DFT results

At the DFT-HSE06 level, NaTlS2 in Pna2_1 shows a calculated min. direct gap of 2.07 eV.

According to r2SCAN+D4, SiHF3 in P2_1/c has a V/N of 14 Å3/atom.

According to rev-vdW-DF2, CdInO2Cl in P-3m1 has an E_exf of 13.5 meV Å⁻² and an electron affinity χ of an isolated single layer of 7.67 eV.

According to DFT-PBEsol, SmMnCoSi2 in I-4m2 (remark: 4f moments left out) has a largest atomic magnetic moment of 1.69 μB, a net magnetization of 0.00 T, a magnitude of the spin polarization at the Fermi level of 0.0 % and a min(E_non-FM) − E_FM of -8 meV per magnetic atom.

According to DFT-r2SCAN, Ti3NbC2 in R-3m has a calculated energy gap of 0.0 eV.

According to DFT-r2SCAN, MgHfN2 in R-3m has a ρ of 8.54 g/cm3, a signed distance to the hull of all other phases (positive above) of 13 meV atom⁻¹ and a cohesive energy per atom of 6.08 eV per atom.

At the r2SCAN+rVV10 level, BiBO3 in C2 shows a ρ of 6.97 g/cm3, a signed distance to the hull of all other phases (positive above) of 19 meV atom⁻¹ and a cohesive energy per atom of 5.50 eV per atom.

According to DFT-HSE06, Ag3AsS4 in Pmn2_1 has a calculated min. direct gap of 1.73 eV.

According to r2SCAN+rVV10, Cs2CuFeO4 in I-4 has a ρ of 5.29 g/cm3, a signed distance to the hull of all other phases (positive above) of 70 meV atom⁻¹, a cohesive energy per atom of 4.18 eV per atom and an electronic density of states at the Fermi level N(E_F) of 0.27 per eV per atom.

At the DFT-r2SCAN level, YRhSn2 in Cmcm shows a V/N of 23 Å3/atom.

According to DFT-HSE06, LuHfNS2 in P2_1/c has a calculated min. direct gap of 3.24 eV, a ρ of 8.10 g/cm3 and a signed distance to the hull of all other phases (positive above) of 100 meV atom⁻¹.

According to DFT-r2SCAN, Li5O2F in P3m1 has a ρ of 2.06 g/cm3, a signed distance to the hull of all other phases (positive above) of 47 meV atom⁻¹ and a cohesive energy per atom of 4.04 eV per atom.

At the DFT-PBE level, HoLu(BO3)2 in P-1 shows an E_f of -3.1 eV per atom.

According to DFT-r2SCAN, Pa4U in C2/m has a V/N of 24 Å3/atom.

At the DFT-PBEsol level, CrMn2AlB4 in Pmmm shows an E_f of -0.5 eV per atom.

In the lab, Zr3N4 (cubic (c-Zr3N4), I-43d) shows a density of 7.15 g/cm³. According to DFT-r2SCAN, o-Zr3N4 has a ρ of 6.62 g/cm3, a signed distance to the hull of all other phases (positive above) of 70 meV atom⁻¹ and a cohesive energy per atom of 6.91 eV per atom.

At the DFT-HSE06 level, BaCdS2 in Pnma shows a calculated min. direct gap of 2.78 eV.

According to DFT-PBE, K2Eu2OS2 in I4/mmm has a magnetic moment per atom of 2.0 Bohr magnetons per atom.

At the DFT-HSE06 level, TaOI2 in C2/m shows a calculated min. direct gap of 1.87 eV.

According to DFT-HSE06, Tl4(OCN)Cl3 in P4mm has a calculated energy gap of 3.0 eV.

Measurements on LiCuO (I4/mmm) find a formation enthalpy of -391.9 kJ/mol, or -1.354 eV/atom (powder, 298 K, oxide melt drop solution calorimetry). At the DFT-r2SCAN level, LiCuO in F-43m shows an E_f of -0.9 eV per atom.

At the DFT-r2SCAN level, TlAlSCl2 in Pnma shows a magnetic moment per atom of 0.0 Bohr magnetons per atom.

At the PBE against the same mixture level, NdCuO2 in R-3m (compare: mixture) shows an E(compound) − E(competing-phase mixture) in DFT-PBE of -8 meV atom⁻¹.

At the DFT-r2SCAN level, CuSn2As2 in R-3m shows an E_f of 0.1 eV per atom.